DFT results

Task: estimate the PET-MAD-S 1.6 (machine-learned potential) result for CaMg₃ [P6₃/mmc, #194].
Answer: volume 26.9 Å³ per atom

Q: What does r²SCAN give for BiAgNa₂ [Cmcm, #63]?
A: The volume is 27.4 Å³ per atom.

Q: What does GGA-PBEsol give for cubic MnZrF6 [Fm-3m] (-1% biaxial strain in the (001) plane)?
A: The volume is 17.0 Å³ per atom.

Task: estimate the HSE result for NiB [Cmcm, #63] (-4.5% uniaxial strain along [010]).
Answer: volume 7.7 Å³ per atom
When unstrained NiB (Cmcm) is measured, the volume is 8.02 Å³/atom (diffraction).

Task: estimate the GGA-PBEsol result for AlGaSc₂N₄ [C2/m, #12].
Answer: volume 10.0 Å³ per atom

Q: What does PET-OMat-S (machine-learned potential) give for Cu₄AgTi [F4̄3m, #216]?
A: The volume is 13.5 Å³ per atom.

Task: estimate the PET-MAD-S 1.6 (machine-learned potential) result for TiSi3O8 [Cmmm].
Answer: volume 8.4 Å³ per atom

Q: What does r2SCAN+SOC give for V₂TaSiC₄ [P3m1, #156] (-1% biaxial strain in the (10-10) plane)?
A: The volume is 11.6 Å³ per atom.

Task: estimate the vdW-DF-C09 result for WTi₃ [Immm, #71].
Answer: volume 16.3 Å³ per atom

Task: estimate the SevenNet-0 (machine-learned potential) result for BeGeN2 [I-42d].
Answer: volume 9.4 Å³ per atom

Task: estimate the r2SCAN-L result for B₂NP [I4̄2d, #122] (-1% uniaxial strain along [100]).
Answer: volume 8.6 Å³ per atom

Task: estimate the SG4 result for Ta4P4Te3Se [C2].
Answer: volume 18.4 Å³ per atom

Q: What does rev-vdW-DF2 give for Pt₃Hf₃Ge₂C [I4̄m2, #119]?
A: The volume is 18.5 Å³ per atom.

Task: estimate the r²SCAN result for MgGa2Te3Se [P1].
Answer: volume 30.9 Å³ per atom

Q: What does PET-OMat-S (machine-learned potential) give for IrRbS₂ [R3m, #160]?
A: The volume is 21.7 Å³ per atom.

Q: What does optB86b-vdW give for Ga5P2As3 [I-4m2]?
A: The volume is 22.1 Å³ per atom.